Computed values

| compound | space group | system | method | remark | result | lab value |
|---|---|---|---|---|---|---|
| hexagonal bismuth telluroiodide | P63mc | isolated sheet, 4 layers | rVV10 | doubtful | ionization energy 4.47 eV | - |
| ThHf2O6 | P-31m | N substituting for O, 5.56% N | r2SCAN meta-GGA | - | a 5.458 Å; lattice parameter c 4.955 Å; average distance from the dopant site to its 3 nearest neighbors 2.248 Å; volume change per atom 0.706 % | - |
| monoclinic PtSeTe | Cm | - | GGA-PBEsol | - | a 12.05 Å; cell length b 3.909 Å; lattice parameter c 8.478 Å | - |
| rhombohedral Mn2OS | R-3m | - | GGA-PBEsol | not the ground state | a 3.238 Å; lattice parameter c 16.18 Å | - |
| β-indium monoselenide | P63/mmc | - | r²SCAN+D3(BJ) | - | a 4.022 Å; lattice parameter c 16.95 Å | a = 4, c = 16.62 Å (powder, X-ray diffraction) |
| B20 RuGe | P213 | (001) surface, 9.8 Å film | PBE+rVV10L | doubtful: it includes the strain energy of another functional's geometry | surface energy σ 1.98 J m⁻² | - |
| trigonal ordered CuGa0.5Al0.5O2 | P-3m1 | mercury dopant on an aluminum site (HgAl), 1 in 4 | GGA-PBEsol | - | total spin moment ms of the cell 1.003 μ_B; highest spin moment of any atom 0.119 μ_B | - |
| Si4GeC3 | P-43m | - | GGA-PBEsol | - | volume per atom 12.7 Å³/atom | - |
| D1a Ni4W | - | (110) surface, 8.0 Å film | GGA-PBEsol | - | surface energy σ 2.98 J m⁻² | - |
| SiGe3N4O2 | P1 | - | GGA-PBEsol | - | mean bond length at the Si site for 4-fold coordination 1.709 Å | - |
| triclinic Ge2SeSnTe2 | P1 | - | r2SCAN meta-GGA | doubtful: it includes the strain energy of another functional's geometry | E_f -0.13 eV atom⁻¹ | - |
| zinc-blende gallium antimonide | F-43m | (110) surface, 6.5 Å film | GGA-PBE | doubtful: it includes the strain energy of another functional's geometry | surface energy σ 0.45 J m⁻² | - |
| B1 zinc oxide | - | (001) surface, 10.8 Å film | HSE06@PBE | - | conduction band minimum below the vacuum level 4.22 eV | ZnO (wurtzite, P63mc): electron affinity 4.35 eV |
| Cd2ZnSTe2 | P3m1 | - | DFT-LDA | doubtful: it includes the strain energy of another functional's geometry | E_f -0.43 eV atom⁻¹ | - |
| SSeW | - | isolated sheet | GGA-PBE | doubtful | ionization energy 5.65 eV | - |
| rhombohedral BiLi2NbO6 | R3 | neutral bismuth-on-niobium antisite (BiNb), 40-atom cell, from the pure elements | PET-OMat-S (machine-learned potential) | - | E_form 5.98 eV | - |
| hexagonal ordered W0.5Mo0.5Ru3 | P-6m2 | silver dopant on a ruthenium site (AgRu) (site 1 of 2), 16.7% Ag | LAK | - | DOS within ~0.4 eV of EF 0.711 states/eV per atom | - |
| trigonal B2NP | P3m1 | (11-20) surface, 7.2 Å film | GGA-PBE | - | conduction band minimum below the vacuum level 3.90 eV | - |
| orthorhombic ordered W0.5Mo0.5Se2 | Pmma | isolated sheet, 1 layer | PBE+D3(BJ) | - | mh* (harmonic average over directions) 0.551 mₑ | - |
| boron nitride | - | isolated sheet | PBE0@PBE | - | ionization energy 7.00 eV | - |
| monoclinic ordered Hf0.5Ti0.5Ge0.5Si1.5 | C2 | (100) surface, 4.3 Å film | r2SCAN meta-GGA | doubtful: it includes the strain energy of another functional's geometry | surface energy σ 1.47 J m⁻² | - |
| cubic ordered AlAs0.75P0.25 | P-43m | - | GFN1-xTB (tight binding) | - | volume per atom 21.5 Å³/atom | - |
| orthorhombic B2FeNi | Pmc21 | (010) surface, 11.7 Å film | GGA-PBE | doubtful | DOS within ~0.2 eV of EF 0.645 states/eV per atom | - |
| Cs2PbGeI6 | P4/m | - | GGA-PBE | - | transverse elastic wave velocity in the polycrystal 1.269 km s⁻¹; Debye temperature ΘD from the average sound velocity 116.8 K | - |
| bismuth oxybromide | - | isolated sheet | rSCAN | - | theoretical band gap 2.83 eV | - |
| orthorhombic AlCo2Ir | Immm | - | GGA-PBEsol | - | E_f -0.23 eV atom⁻¹ | - |
| trigonal ordered Sn0.2Si0.8C | P3m1 | germanium dopant on a silicon site (GeSi) (site 4 of 4), 1 in 16 | SevenNet-0 (machine-learned potential) | - | substitution energy E_sub 1.21 eV | - |
| titanium hydride | - | (110)-oriented film, about 8 Å thick | GGA-PBE | - | E_vac − EF 3.17 eV | - |
| monoclinic Co2Si2TiV | P21/m | (010) surface, 7.2 Å film | GGA-PBE | - | DOS within ~0.2 eV of EF 1.075 states/eV per atom | - |
| monoclinic HfO8Sn3 | C2/m | neutral missing tin atom (VSn) (site 1 of 2), 36-atom cell, from the pure elements | GGA-PBE | doubtful: it includes the strain energy of another functional's geometry | E_form 11.34 eV | - |
| trigonal ordered Mg0.5Zn0.5Se | P3m1 | (11-20) surface, 4.1 Å film | GGA-PBEsol | - | surface energy σ 0.36 J m⁻² | - |
| ilmenite-type potassium metaantimonate | - | (10-11) surface, 13.6 Å film | r2SCAN meta-GGA | - | mean nearest-neighbor separation 2.092 Å; film thickness measured between the outermost atomic centers 14.38 Å; smallest interatomic separation 1.859 Å | - |